Simulation summary

With r2SCAN+rVV10, we obtain for C15 YIr2 a cohesive energy (E_c) of 7.36 eV per atom.
With vdW-DF-cx, we obtain for NaCl-type YbP a bulk modulus B of 72 GPa. In the lab, YbP (Fm-3m) shows a bulk modulus of 104 GPa (295 K, synchrotron powder X-ray diffraction under pressure).